Computed values

[r2SCAN meta-GGA] Al₂PtRh in Pmmm: E_f = -1.08 eV/atom
[MACE-MPA-0 (machine-learned potential)] Ag₃TiTe₄ in P4̄3m: E_f = -0.34 eV/atom
[r2SCAN meta-GGA] In₂AlPd₉ in Immm: E_f = -0.54 eV/atom
[r²SCAN+rVV10] L21 GaMnCo₂: E_f = -0.27 eV/atom; vs measured: formation enthalpy -0.312 eV/atom (powder, 298 K, high-temperature direct synthesis calorimetry)
[rVV10] HfSn₄S₄Se₆ in P3m1: E_f = -0.58 eV/atom
[LAK] Zr2SeS in Imma (remark: doubtful: it includes the strain energy of another functional's geometry): E_f = -1.40 eV/atom
[HSE06 hybrid DFT] YB₂C₂ in I4/mcm: E_f = -0.51 eV/atom
[LAK] GaCoZnSc in F4̄3m: E_f = -0.14 eV/atom
[rev-vdW-DF2] SnNi₅ in Cmmm (remark: doubtful: it includes the strain energy of another functional's geometry): E_f = -0.10 eV/atom
[r2SCAN meta-GGA] RhIrSrB₂ in I4̄m2: E_f = -0.64 eV/atom
[r2SCAN meta-GGA] Co₂SbAsS₂ in P2₁: E_f = -0.41 eV/atom
[DFT-LDA] MgNa₂BrClI₂ in Immm: E_f = -1.60 eV/atom